According to PBE, rock-salt TaC (space group Fm-3m) has an atomic volume of 11.2 Å³ per atom. When TaC (Fm-3m) is measured, the volume is 11.04 Å³/atom (diffraction).
At the revTPSS level, chalcopyrite silver selenogallate shows a formation energy per atom of -0.37 eV per atom. Experimentally, it has a formation enthalpy of -239.4 kJ/mol (298 K, EMF).
According to AM05, Zn2In2S5 (space group R3m) has a cell parameter a of 3.866 Å and a lattice parameter c of 45.582 Å. In experiments on Zn2In2S5 (R3m), a = 3.85, c = 46.27 Å (IIIa, 300 K).
According to LAK, trieuropium tetrasulfide (space group I-43d) has a theoretical bandgap of 0.00 eV. When it is measured, the optical gap is 1.7 eV (Th3P4 type, optical absorption edge).
At the revPBE+D3 level, PtHg₂ (space group P4/mmm) shows an atomic volume of 21.9 Å³ per atom. Experiment gives it a volume of 21.33 Å³/atom (diffraction).
At the PBE+D3 level, green phase BaTm₂CuO₅ (remark: of the electrons alone, at long wavelengths) shows an optical index n of 2.54 and a birefringence Δn of 0.545.
According to r2SCAN, cubic germanium(II) telluride has a formation energy per atom of 0.00 eV per atom. When GeTe (R3m) is measured, the formation enthalpy is -33.5 kJ/mol.
At the r²SCANh level, K₂FeGe₃Se₈ (space group P2₁) shows a cell parameter a of 7.479 Å, a lattice parameter b of 12.699 Å, a lattice parameter c of 17.756 Å and a crystallographic angle β of 97.86 degrees.
According to r²SCAN+D4, InBr (space group Cmcm) has a static dielectric constant of 49.9. As measured, it has a static permittivity of 34.7.
According to r²SCANh, Cd₄As₂Br₃ (space group Pa-3) has an atomic volume of 28.8 Å³ per atom. Experiment gives it a volume of 27.95 Å³/atom (150 K, diffraction).
At the B3LYP level, cyanospinel potassium cadmium cyanide shows an elastic stiffness c33 of 20.9 GPa, an elastic stiffness c44 of 3.3 GPa and an elastic stiffness c66 of 3.3 GPa.
According to vdW-DF3-opt2, CsTmZnTe₃ (space group Cmcm) has an atomic volume of 34.6 Å³ per atom. Measurements on CsTmZnTe3 (Cmcm) find a volume of 34.86 Å³/atom (153 K, diffraction).
According to HSE06, calcium tetraborate (space group P2₁/c) has an atomic volume of 10.0 Å³ per atom.
At the HSE06 level, 2H-tungsten(IV) selenide (space group P6₃/mmc) shows a NAC-corrected ω_max at Γ of 319 1/cm.
At the r2SCAN level, X2-Y2SiO5 (space group C2/c) shows a static dielectric constant of 11.0. When Y2SiO5 (C2/c) is measured, the static permittivity is 10.96 (middle principal value, infrared generalized ellipsometry).
According to PBE0, Mn15Si26 (space group I-42d) has a theoretical bandgap of 0.48 eV. In experiments on it, the band gap is 0.7 eV (single crystal, thermal gap, extrapolated to 0 K, corrected for MnSi precipitates, resistivity vs temperature).
At the r2SCAN level, α-titanium (space group P6₃/mmc) shows a bulk modulus K of 117 GPa. As measured, it has a bulk modulus of 109.4 GPa (isothermal, piston-cylinder compression).
At the r²SCANh level, Cs3Sb2I9 (space group P-3m1) shows a theoretical Eg^dir of 2.07 eV.
According to evGW0, Rb3Sb2Br9 (space group P-3m1) (on the r2SCAN+rVV10 structure) has a theoretical bandgap of 3.29 eV. Measurements on it find an optical gap of 2.48 eV (at an unstated temperature).
According to B3LYP, EuZnGeS₄ (space group Fddd) has a theoretical bandgap of 1.50 eV. When EuZnGeS4 (orthorhombic, Fdd2) is measured, the band gap is 2.26 eV (single crystal).
According to RPBE, Sc₅Pb₃ (space group P6₃/mcm) has a formation energy per atom of -0.44 eV per atom. In the lab, it shows a formation enthalpy of -490 kJ/mol (give or take 0.03, by direct synthesis calorimetry).
According to vdW-DF-cx, rock-salt YN (space group Fm-3m) has a cell parameter a of 4.868 Å. In the lab, it shows a = 4.894 Å (powder).
At the r2SCAN level, Zr₅Pb₃ (space group P6₃/mcm) shows a cohesive energy per atom of 4.99 eV per atom.
According to r2SCAN, hausmannite (manganomanganic oxide) has a local spin moment on Mn of 3.91 μ_B. Measurements on it find an ordered moment of 3.17 μB (hausmannite, for Mn, 29 K, octahedral B' site).
According to r²SCAN-L, Ti5Ge3 (space group P63/mcm) has a formation energy per atom of -0.68 eV per atom. When Ti5Ge3 (P63/mcm) is measured, the formation enthalpy is -558 kJ/mol (give or take 0.052, by the third law with an estimated entropy, at 298 K, by Knudsen effusion mass spectrometry).
At the LAK level, ilmenite magnesium titanium trioxide shows a formation energy per atom of -3.26 eV per atom. Measurements on it find a formation enthalpy of -1572 kJ/mol (powder, 298 K, quoted from thermochemical tables).
At the B3LYP level, type-II clathrate Na₃Si₁₇ shows a formation energy per atom of 0.07 eV per atom.
At the PBE0 level, rock-salt BaO (space group Fm-3m) shows an isotropic modulus of rigidity of 37.8 GPa, an orientation-averaged Young's modulus of 97.2 GPa, a Poisson's ratio of a randomly oriented polycrystal of 0.287, an elastic stiffness c11 of 127 GPa, an elastic stiffness c12 of 50.2 GPa and an elastic stiffness c13 of 50.2 GPa. When BaO (Fm-3m) is measured, the shear modulus is 35.37 GPa (rock salt, 298 K, adiabatic, Hill average of single-crystal constants, ultrasonic pulse), the Poisson's ratio is 0.282 (rock salt, 280 K, adiabatic, Hill average of single-crystal constants, ultrasonic pulse), the C11 is 121 GPa (rocksalt) and the C12 is 50 GPa.
According to vdW-DF2, DyCuGe (space group P6₃mc) has an atomic volume of 20.6 Å³ per atom.
According to B3LYP, Ba₃Ho₂P₄S₁₆ (space group Pbcn) (remark: 4f levels left out) has a theoretical bandgap of 3.85 eV.
At the HSE06+D3 level, monoammonium arsenate (space group I-42d) shows a theoretical Eg^dir of 6.56 eV.
According to AM05, orthorhombic SiP (space group Cmc21) (remark: it relaxed far from the starting structure) has an atomic volume of 34.1 Å³ per atom. Experimentally, it has a volume of 20.64 Å³/atom (293 K, diffraction).